Formula, Symmetry, Theory, Result, observed
Ba4CeMn3O12, No. 166, r²SCAN+U, volume 14 Å³ per atom, volume 13.88 Å³/atom (diffraction)
RbK5O3, No. 156, r2SCAN, energy of formation -1.1 eV per atom, -